Formula  Symmetry  System  Theory  Result  expt.
trigonal Ge3TeSe2  No. 156  -  r2SCANh  formation enthalpy -0.10 eV per atom  -
hexagonal Sc5Si3  No. 193  -  isotropic Eliashberg theory in r2SCAN  T_c from the isotropic Eliashberg equations using r2SCAN with any SOC correction applied 0.0 K  -
wurtzite boron phosphide  No. 186  -  DFT-r2SCAN  volume 11.7 Å^3/atom  BP (F-43m): volume = 11.68 Å³/atom (diffraction)
orthorhombic Y3GeSe2(001) slab  No. 71  -  DFT-r2SCAN  specific surface energy 0.87 J/m^2  -
Ba3ZnO4  R-3c  temperature: 900, bands: hse06, carriers: holes, doping: 19  perturbation theory (r2SCAN)  electronic dielectric constant supplied to AMSET 4.0  -
monoclinic Ho3Sc2S7  No. 8  -  DFT-r2SCAN  formation enthalpy -2.33 eV per atom  -
diamond-cubic Ge  Fd-3m  -  DFT-HSE06  computed direct band gap 0.77 eV  -
monoclinic ScV3O9  No. 15  -  r2SCAN+U  net magnetization 0.00 Bohr magnetons per atom  -
orthorhombic calcium orthovanadate  No. 64  -  r2SCAN0  static k value 9.4  Ca3V2O8 (trigonal, R3c): static permittivity = 10.67 (single crystal, along c, 293 K, at 10 MHz)
hexagonal Sc2MgN(10-11) slab  No. 194  -  DFT-r2SCAN  specific surface energy 1.26 J/m^2  -
orthorhombic CuMg2AlSe4  No. 31  temperature: 300  DFT-r2SCAN  κ_L,c(300 K) from DFT (r2SCAN) + phonon BTE 4.99 W/m·K; lattice thermal conductivity enhancement on isotopic purification at room temperature (r2SCAN) 1.37 %  -
tetragonal Ga8Se  No. 139  -  DFT-r2SCAN  second-highest principal plasma energy divided by the highest 0.92; planar-surface α_s 13 %; visible light transmission (VLT) at 200 nm film thickness 0.00 %; quasi-static Q_LSPR (−ε_1/ε_2) at 555 nm 2.35; reflectance R at λ = 555 nm 89 %; polarised reflectance contrast ΔR at 555 nm 0 points  -